DFT results

When trigonal MnBr<sub>2</sub> (manganous bromide) (P-3m1) is calculated with PBEsol, the volume is 26.9 Å³ per atom.
When YbB6 (Pm-3m) is calculated with r2SCAN, the volume is 9.9 Å³ per atom.
Experiment gives Sr2SnS3F2 (Pnma) a volume of 20.79 Å³/atom (diffraction). We ran PBE on Sr2SnS3F2 (Pnma) and found that its volume is 21.6 Å³ per atom.
As measured, RhTi (P4/mmm) has a volume of 14.95 Å³/atom (diffraction). We ran B3LYP on tetragonal RhTi (P4/mmm) and found that its volume is 15.1 Å³ per atom.
Measurements on Ba2NiWO6 (Fm-3m) find a volume of 13.11 Å³/atom (diffraction). We ran optB88-vdW on Ba2NiWO6 (Fm-3m) and found that its volume is 13.3 Å³ per atom.
Measurements on Li2WO3(TeO3) (P21/c) find a volume of 12.21 Å³/atom (293 K, diffraction). We ran r2SCAN+D4 on Li2WO3(TeO3) (P21/c) and found that its volume is 12.0 Å³ per atom.
Experiment gives CsSnI3 (Pnma) a volume of 43.59 Å³/atom (300 K, diffraction). When yellow-phase caesium tin iodide is calculated with vdW-DF2, the volume is 48.7 Å³ per atom.
We ran rVV10 on beta-tripotassium hexafluoroaluminate and found that its volume is 15.2 Å³ per atom.
We ran PBE+D3 on rhombohedral Fe<sub>3</sub>Y (R-3m) and found that its volume is 14.6 Å³ per atom.
When hexagonal In<sub>3</sub>Lu<sub>5</sub> (P6<sub>3</sub>/mcm) is calculated with r2SCAN+D4, the volume is 26.6 Å³ per atom.
Measurements on GaBr3 (P21/c) find a volume of 32.76 Å³/atom (diffraction). When GaBr3 (P21/c) is calculated with r2SCAN+rVV10, the volume is 31.6 Å³ per atom.
We ran AM05 on hexagonal Al<sub>3</sub>Ni<sub>2</sub>Ce (P6/mmm) and found that its volume is 15.8 Å³ per atom.
Experiment gives Na2Ti6O13 (C2/m) a volume of 12.20 Å³/atom (diffraction). When monoclinic Na<sub>2</sub>Ti<sub>6</sub>O<sub>13</sub> (disodium hexatitanate) (C2/m) is calculated with r2SCANh, the volume is 12.1 Å³ per atom.
Experiment gives PbCO3 (Pnma) a volume of 13.50 Å³/atom (diffraction). When cerussite (lead(II) carbonate) is calculated with LDA, the volume is 12.7 Å³ per atom.
Measurements on LaScO3 (Pnma) find a volume of 13.31 Å³/atom (diffraction). When orthorhombic lanthanum scandium oxide is calculated with HSE06, the volume is 13.2 Å³ per atom.
Experiment gives Pb4Ga4GeS12 (P-421c) a volume of 23.43 Å³/atom (293 K, diffraction). We ran revPBE on Pb4Ga4GeS12 (P-421c) and found that its volume is 26.8 Å³ per atom.
When cubic Os<sub>2</sub>CsO<sub>6</sub> (Fd-3m) is calculated with r2SCAN0, the volume is 14.3 Å³ per atom.
In the lab, Ba2ZnWO6 (Fm-3m) shows a volume of 13.37 Å³/atom (diffraction). We ran PBE on double perovskite barium zinc tungstate and found that its volume is 13.8 Å³ per atom.
Experimentally, ZnSeO3 (Pbca) has a volume of 13.40 Å³/atom (diffraction). We ran rVV10 on orthorhombic ZnSeO<sub>3</sub> (zinc selenite) (Pbca) and found that its volume is 13.8 Å³ per atom.
When NaSi3BO8 (P-1) is measured, the volume is 11.33 Å³/atom (diffraction). When reedmergnerite (NaSi<sub>3</sub>BO<sub>8</sub>) is calculated with rVV10, the volume is 11.5 Å³ per atom.
In the lab, IrSb3 (Im-3) shows a volume of 24.76 Å³/atom (diffraction). We ran rev-vdW-DF2 on skutterudite iridium triantimonide and found that its volume is 25.6 Å³ per atom.
Experiment gives FeGa3 (P42/mnm) a volume of 16.12 Å³/atom (diffraction). We ran HSE06+D3 on tetragonal FeGa<sub>3</sub> (iron trigallide) (P4<sub>2</sub>/mnm) and found that its volume is 14.9 Å³ per atom.
Measurements on AgGaTe2 (I-42d) find a volume of 29.51 Å³/atom (diffraction). We ran optB86b-vdW on AgGaTe2 (I-42d) and found that its volume is 30.8 Å³ per atom.
When BaTe4O9 (C2/c) is measured, the volume is 16.88 Å³/atom (293 K, diffraction). We ran PBEsol on monoclinic BaTe<sub>4</sub>O<sub>9</sub> (C2/c) and found that its volume is 16.7 Å³ per atom.